Computed values

formula, space group, system, experimental value, method, remark, result
NiSi, Pmmn, -, "a = 3.027 Å (powder XRD, on the paper's own axes)", DFT-PBEsol, -, a-axis length 2.966 Å; b 3.253 Å; c-axis length 4.686 Å
β-ZrNI, -, "neutral vacancy on the Zr sublattice, 24-atom supercell", -, DFT-HSE06, "doubtful: the moment doesn't fit the electron count, so bands are partly filled on this k-mesh", calculated max. energy gap near EF 1.123 eV; calculated energy gap between occupied and unoccupied states 0.000 eV; net spin magnetization integrated over the cell 1.749 μ_B; largest local spin magnetic moment μ_spin 0.521 μ_B
LiBC5, Amm2, -, -, DFT-PBE, -, ΔEf -0.2 eV/atom
LaSe, -, "(110) film, about 8 Å thick, with Y for the outermost La", -, r²SCAN+SOC, -, calculated E_gap 0.0 eV
W2MoS3Se3, Cm, -, -, rev-vdW-DF2, -, hole eff. mass (directional harmonic avg.) 0.828 m_0
Sn3PtSe8, C2/m, "atomically thin sheet, number of layers: 2", -, rev-vdW-DF2, -, valence band maximum below the vacuum level 6.0 eV
Ti8CN7, Cmmm, "P replacing N (site 1 of 3), dopant: P, 7.14%", -, DFT-r2SCAN, -, a-axis length 6.089 Å; b 12.16 Å; c-axis length 4.305 Å; mean dopant-site bond length (CN = 6) 2.303 Å; change in cell volume per atom 3.793 %
ordered Hf0.2Ti0.8Se2, P-3m1, "Ta replacing Ti (site 2 of 2), substituted fraction x = 1/12", -, PBE+D3(BJ), -, substitutional energy 0.9 eV